DFT results

- Rb2LiGaF6 (space group Fm-3m): r2SCAN mean atomic volume 13.6 Å³ per atom [observed: Rb2LiGaF6 (R-3m): volume 14.17 Å³/atom (diffraction)]
- LiCuHfBr6 (space group R3): r2SCAN mean atomic volume 28.2 Å³ per atom
- Ta3In (space group Cmmm): optB86b-vdW mean atomic volume 18.8 Å³ per atom
- CaBe2P2 (space group P-3m1): r2SCAN mean atomic volume 16.1 Å³ per atom
- Sc3Au2Zn3 (space group P-62m): HSE06 mean atomic volume 19.2 Å³ per atom
- NaGeP (space group R3m): MS2 mean atomic volume 21.6 Å³ per atom
- Ag2CrO2 (space group P-3m1): MACE-MPA-0 (machine-learned potential) mean atomic volume 13.9 Å³ per atom
- Li7TaO6 (space group R3), -2.4% strain applied along the [0001] axis: r2SCAN mean atomic volume 9.1 Å³ per atom